Crystal, Space group, System, Method, Remark, Result, measured
CuRhZrSc, No. 216, biaxially strained by +2.25% in the (001) plane, DFT (r2SCAN), -, electronic density of states near the Fermi level (within about 0.2 eV) 0.705 states/eV per atom; avg. Fermi velocity vF 4.073 10⁵ m/s; strain energy 8.645 meV per atom; average in-plane stress (σxx + σyy)/2 (tensile > 0) 3.530 GPa, -
cubic perovskite KTO, -, "under uniaxial strain of +2% in the [111] direction, other dimensions fixed", DFT (PBEsol), without LO-TO splitting, highest phonon wavenumber at q = 0 (without LO–TO splitting) 515 cm^-1, "unstrained KTaO3 (cubic perovskite, Pm-3m): highest zone-centre phonon 838 cm⁻¹ (232 K, infrared reflectance)"
TaNb3Ni2, Amm2, -2.4% biaxial strain in the (100) plane, DFT-LDA, -, electronic density of states near the Fermi level (within about 0.2 eV) 0.847 states/eV per atom, -
Li2RbCs3P2, No. 6, -, r2SCAN+SOC, -, atomic volume 35 Å³/atom, -
GaB3N3As, R3m, on the lattice of AlB3N3As, DFT (PBEsol), -, electronic density of states near the Fermi level (within about 0.2 eV) 0.099 states/eV per atom, -
Ti4CO, P2/m, -, DFT (PBEsol), -, avg. NN distance at the Ti site (3 neighbors) 2.100 Å, -
CuIrZr, No. 63, under 15 GPa, r2SCAN+D3(BJ)-ATM+SOC, -, electronic density of states near the Fermi level (within about 0.2 eV) 0.517 states/eV per atom, -
AlGa7N5As3, No. 156, biaxially strained by -4.5% in the (0001) plane, hybrid DFT (HSE06), -, calculated band-gap energy 0.0 eV, -
MgAu2SnSe3Te, Cm, -, hybrid DFT (HSE06), -, me* 0.10 m_e, -
Sc2SbSe, No. 187, -, DFT (r2SCAN), -, resistivity ρ at 300 K 27 μΩ cm, -
SrRhGe3, I4mm, -, vdW-DF2, -, atomic volume 23 Å³/atom, -
AlGa2ScN4, No. 65, biaxially strained by +1% in the (010) plane, hybrid DFT (HSE06), -, calculated band-gap energy 1.6 eV, -
cuprite copper(I) oxide, -, -1.5% [110] uniaxial strain, DFT (PBEsol), -, atomic volume 13 Å³/atom, unstrained Cu2O (Pn-3m): volume 12.97 Å³/atom (diffraction)
NbFeF6, No. 225, -, LDA+U, -, magnetization M 0.4 μB per atom, -
In4N3Sb, No. 160, -, GFN1-xTB (tight binding), doubtful: this method may have relaxed the cell to another structure than the given one; without LO-TO splitting, highest phonon wavenumber at q = 0 (without LO–TO splitting) 467 cm^-1, -
ZrSSe, No. 11, biaxially strained by -0.75% in the (100) plane, GW (G₀W₀@PBE), -, calculated band-gap energy 1.2 eV, "unstrained ZrSSe (alloy, P-3m1): band gap 1.32 eV (optical absorption)"
TeSe2, C2/m, +2% uniaxial strain along [001], optB88-vdW, -, atomic volume 29 Å³/atom, -
Sb2Se2Te, No. 160, -3% [0001] uniaxial strain, optB86b-vdW, -, strain energy 2.950 meV per atom; tension-positive uniaxial stress -1.094 GPa, -
cubic Laves phase Co2Ti, -, -, rSCAN, -, calculated band-gap energy 0.0 eV, -
CaFe2Si2, I4/mmm, -1% uniaxial strain along [100], DFT-LDA, -, calculated band-gap energy 0.0 eV, -
vanadium(V) oxide (V2O5), No. 2, -, rVV10, -, length of lattice vector b 6.621 Å; theoretical density 3.274 g/cm³; mean nearest-neighbour distance 1.686 Å; maximum distance from O to its first-shell neighbors 2.024 Å, "V2O5 (rhombic, Pmmn): density 3.357 g/cm³ (291 K)"
Cu2CaAs2, No. 164, in the unit cell of CaMn2As2, DFT (r2SCAN), -, min. optical phonon freq. at Γ (imag. as negative) 36.17 cm^-1, -
AuAgBa2O4, No. 12, -, AM05, -, calculated band-gap energy 0.6 eV, -
Ni3PtSi2, No. 99, -, hybrid DFT (HSE06), -, calculated band-gap energy 0.0 eV, -
In4As2NP, No. 8, under 2 GPa, DFT (PBEsol), -, min. optical phonon freq. at Γ (imag. as negative) 25.90 cm^-1, -
Al3AgAs2Se2, No. 115, -, v2-sregTM, -, me* 0.16 m_e, -
magnesium metasilicate post-perovskite, -, "under uniaxial strain of +2% in the [010] direction, other dimensions fixed", r2SCAN+D4, without LO-TO splitting, highest phonon wavenumber at q = 0 (without LO–TO splitting) 825 cm^-1, "unstrained MgSiO3 (R-3): highest zone-centre phonon 802 cm⁻¹ (powder, 293 K, Raman spectroscopy)"
Cs3SO4H, No. 215, -, MS2, -, me* 0.54 m_e, -
Ga2Se2S, No. 8, -, sX-LDA, -, calculated band-gap energy 1.5 eV, -
Na3TeF, No. 221, -, AM05, -, calculated band-gap energy 2.1 eV, -
CoPt2Mo, No. 123, -, HSE12s, -, calculated band-gap energy 0.0 eV, -
SnIn4Sb, No. 123, -, hybrid DFT (HSE06), -, formation energy per atom 0.1 eV/atom, -